DFT results

formula & symmetry & system & method & remark & result & measured \\
\hline
MgNb$_{2}$Ni$_{3}$ & #123 & - & HISS & - & computed bandgap 0.00 eV & - \\
ordered InP$_{0.8}$As$_{0.2}$ & #119 & - & PET-OMAD-S+D3(BJ) (machine-learned potential) & without LO-TO splitting & highest phonon wavenumber at q = 0 (without LO–TO splitting) 334 cm^-1 & - \\
Y2ScAlN4 & Pmmm & - & DFT (LDA) & - & heat of formation -1.99 eV atom⁻¹ & - \\
LiCa$_{4}$B$_{3}$N$_{6}$ & #229 & - & hybrid DFT (HSE06) & - & computed smallest direct gap 4.173 eV & - \\
Na$_{2}$AlI$_{3}$ & #71 & - & DFT (LDA) & - & computed smallest direct gap 1.650 eV & - \\
AuPd$_{2}$ & #225 & - & DFT (LDA) & - & electronic density of states near the Fermi level (within about 0.4 eV) 1.801 states/eV per atom & - \\
KRhSe$_{2}$ & #164 & - & DFT-PBEsol & - & hole eff. mass (directional harmonic avg.) 1.293 m0; G$_{VRH}$ 30.87 GPa; Young's modulus E in the Hill approximation 78.79 GPa; C$_{11}$ 115.0 GPa; C$_{12}$ 42.93 GPa & - \\
RbMgSbCl$_{6}$ & #149 & - & hybrid DFT (HSE06) & - & computed bandgap 4.30 eV & - \\
thallium lead iodide & #148 & - & DFT (r2SCAN) & - & atomic volume 47.2 Å3/atom & TlPbI3 (Cmcm): volume = 40.81 Å³/atom (diffraction) \\
Cu2In2TeS3 & C2 & - & DFT-PBEsol & - & B$_{0}$ 68 GPa & - \\
TiV$_{2}$SiC$_{4}$ & #156 & lattice parameters set to TiMo$_{2}$SiC$_{4}$ values & DFT (r2SCAN) & - & average distance from each atom to its closest neighbor 1.954 angstrom; mean distance d$_{avg}$ of the 4 nearest atoms from the V site 1.983 angstrom & - \\
Sr$_{2}$CAs$_{2}$ClBr & #8 & under uniaxial strain of -0.5% in the [010] direction & r2SCAN+rVV10 & - & computed smallest direct gap 1.600 eV & - \\
Ti$_{3}$Al$_{5}$ & #42 & - & DFT-PBEsol & - & B$_{0}$ 105 GPa & - \\
ZrGaCd$_{2}$ & #139 & lattice parameters set to ZrGaTl$_{2}$ values & DFT-PBEsol & - & lowest zone-center optical phonon frequency (negative if imaginary) 66.01 cm^-1 & - \\
Cd$_{2}$SPo & #122 & - & PET-MAD-S 1.6 (machine-learned potential) & - & atomic volume 31.1 Å3/atom & - \\
PdIrGe & #186 & - & r2SCAN+D3(BJ)-ATM & - & electronic density of states near the Fermi level (within about 0.2 eV) 0.391 states/eV per atom & - \\
In$_{2}$TaNbO$_{8}$ & #3 & - & hybrid DFT (HSE06) & - & computed bandgap 4.98 eV & - \\
La$_{2}$ZrScGe$_{2}$ & #71 & P = 8 GPa & DFT (r2SCAN) & - & atomic volume 23.2 Å3/atom & - \\
PtCu$_{2}$ & #225 & - & DFT (LDA) & - & heat of formation 0.37 eV atom⁻¹ & - \\
WRu$_{3}$ & #139 & - & MACE-MPA-0 (machine-learned potential) & - & B$_{0}$ 318 GPa & - \\
Ba2Cd2Au4LiZn & C222 & - & DFT (LDA) & doubtful: it includes the strain energy of another functional's geometry & heat of formation -0.49 eV atom⁻¹ & - \\
K$_{4}$PdPtH$_{4}$ & #65 & - & mBEEF & doubtful & hole eff. mass (directional harmonic avg.) 1.030 m0 & - \\
AlPOTe$_{2}$Se & #1 & - & r2SCAN+D3(BJ) & doubtful: it includes the strain energy of another functional's geometry & ΔH$_{mix}$ relative to AlPOSe$_{3}$ (P1) and AlPOTe$_{3}$ (P1) 4.788 meV atom⁻¹ & - \\
ordered In$_{0.5}$Al$_{0.5}$Se & #15 & - & DFT (r2SCAN) & - & B$_{0}$ 20 GPa & - \\
K$_{2}$Na$_{2}$GeO$_{4}$ & #12 & - & r2SCAN+D3(BJ) & - & computed smallest direct gap 1.354 eV & - \\
copper germanium sulfide & #36 & - & PET-MAD-S 1.6 (machine-learned potential) & - & B$_{0}$ 78 GPa & - \\
PbGe3 & C2/m & - & PET-OMAD-S (machine-learned potential) & - & atomic volume 27.1 Å3/atom & - \\
La$_{2}$Cu$_{2}$I & #187 & - & MACE-MPA-0 (machine-learned potential) & - & atomic volume 28.2 Å3/atom & - \\
ScSnIO$_{6}$ & #149 & +2.4% biaxial strain parallel to (0001) & DFT (r2SCAN) & - & strain along the (0001) plane normal -2.647 % & - \\
LaBiO$_{4}$ & #15 & - & DFT (LDA) & - & hole eff. mass (directional harmonic avg.) 2.338 m0 & - \\
Cd$_{2}$AsI & #122 & - & PET-OMAD-S (machine-learned potential) & without LO-TO splitting & highest phonon wavenumber at q = 0 (without LO–TO splitting) 244 cm^-1 & - \\
K2NaLiZn2Te4 & C222 & - & WC & - & heat of formation -0.78 eV atom⁻¹ & - \\